In experiments on unstrained GaInZn3O6 (R-3m), the electron mass is 0.2 m_e (Seebeck coefficient against carrier density). When GaInZn3O6 (R3m) (+3.6% biaxial strain in the (0001) plane, other dimensions held) is calculated with GGA-PBEsol (remark: doubtful: the differences between the cells may be largely numerical noise or rounding), the electron effective mass m* is 0.16 m_0.

We ran r²SCAN+rVV10 on GaTlSSe (P-6m2) and found that its electron effective mass m* is 0.11 m_0.

When NbPb2ScO6 (Amm2) (-0.5% biaxial strain in the (001) plane) is calculated with BLYP (remark: doubtful), the electron effective mass m* is 1.05 m_0.

We ran PBE+D3(BJ) on ordered GaSe0.5S0.5 (R3m) (+1.12% shear strain between [1-100] and [0001]) and found that its electron effective mass m* is 0.15 m_0.

We ran GGA-PBEsol on Pb2ZrTiO6 (P4/mmm) (at 7.5 GPa) (remark: doubtful) and found that its electron effective mass m* is 0.26 m_0.

We ran r²SCAN on BaTe2 (I4/mcm) and found that its electron effective mass m* is 0.39 m_0.

When ZrPbO2Se (P4/mmm) (at 5 GPa) is calculated with GGA-PBE, the electron effective mass m* is 0.13 m_0.

When ZrHfPbBaO6 (I-4) is calculated with r²SCAN (remark: doubtful), the electron effective mass m* is 0.46 m_0.